With PBEsol, we obtain for wurtzite BP a V/N of 12 A^3/atom. Measurements on BP (F-43m) find a volume of 11.77 Å³/atom (diffraction).